chalcopyrite InAgS₂ (space group I-42d), under biaxial strain of -3% in the (001) plane by DFT-PBEsol -> average volume per atom 23.4 A^3/atom [measured: unstrained InAgS2 (I-42d): volume = 24.16 Å³/atom (diffraction)]
CN₆O (space group Pnma), at a pressure of 4 GPa by MACE-MPA-0+D3(BJ) (machine-learned potential) -> average volume per atom 11.6 A^3/atom [measured: CN6O (Pnma) at ambient pressure: volume = 13.58 Å³/atom (150 K, diffraction)]
Ti₂Hf₂CN₃ (space group Pmmm) by PET-MAD-S 1.6 (machine-learned potential) -> average volume per atom 10.9 A^3/atom
Nb₂HfC (space group Cmmm) by DFT-r2SCAN -> average volume per atom 16.1 A^3/atom
Cs2ZrBrCl5 (space group Cm) by DFT-r2SCAN -> average volume per atom 32.4 A^3/atom
PbCd4S3Se2 (space group C2/m) by DFT-PBEsol -> average volume per atom 21.8 A^3/atom
Pt₄Si₃Ge₅ (space group P-43m) by TPSS -> average volume per atom 17.6 A^3/atom
PdAu₂SrGe (space group Imm2) by DFT-HSE06 -> average volume per atom 21.3 A^3/atom
ScPtRhIn (space group F-43m) by SCAN -> average volume per atom 16.6 A^3/atom
SnMg₂Te₃ (space group Immm) by DFT-r2SCAN -> average volume per atom 28.6 A^3/atom
Y4Te3 (space group R-3m) by DFT-r2SCAN -> average volume per atom 30.7 A^3/atom
CuLiNaPS₄ (space group I-4) by WC (remark: doubtful: it relaxed to a cell whose proportions differ from the given one's by over 8%) -> average volume per atom 19.3 A^3/atom